DFT results

r²SCAN+rVV10 predicts that monoclinic KNaSe<sub>3</sub>Zr in C2/c has a V/N of 29.2 Å3/atom.
DFT (r2SCAN) gives hexagonal Sn<sub>3</sub>Ti<sub>5</sub> in P6<sub>3</sub>/mcm a V/N of 19.0 Å3/atom. In the lab, Sn3Ti5 (P63/mcm) shows a volume of 19.13 Å³/atom (diffraction).
DFT (r2SCAN) gives tetragonal MgNd<sub>2</sub>Ni<sub>2</sub> in P4/mbm a V/N of 21.7 Å3/atom.
r²SCAN+U gives monoclinic FeO<sub>7</sub>P<sub>2</sub>Pb in P2<sub>1</sub>/c a V/N of 13.1 Å3/atom.
r²SCAN+U predicts that monoclinic Au<sub>2</sub>F<sub>8</sub>Mn in P2<sub>1</sub>/c has a V/N of 14.7 Å3/atom.
r²SCAN+rVV10 predicts that NaHgScBr6 in P-31c has a V/N of 29.5 Å3/atom.
DFT (r2SCAN) gives tetragonal FeSi<sub>3</sub>Ta<sub>4</sub> in I4/mcm a V/N of 14.9 Å3/atom.
r²SCAN+rVV10 predicts that rhombohedral Br<sub>8</sub>Cs<sub>3</sub>HgTl<sub>3</sub> in R-3m has a V/N of 42.2 Å3/atom.
r²SCAN+rVV10 predicts that triclinic C<sub>22</sub>H<sub>16</sub>Ag<sub>4</sub>N<sub>14</sub>O<sub>12</sub> in P-1 has a V/N of 9.8 Å3/atom.
DFT (r2SCAN) predicts that monoclinic HfO<sub>7</sub>P<sub>2</sub> in P2<sub>1</sub>/c has a V/N of 14.8 Å3/atom.
DFT (r2SCAN) gives Co4GaAl3 in Pmmm a V/N of 11.4 Å3/atom.
r²SCAN+rVV10 gives triclinic C<sub>15</sub>H<sub>9</sub>I<sub>2</sub>N in P-1 a V/N of 12.2 Å3/atom.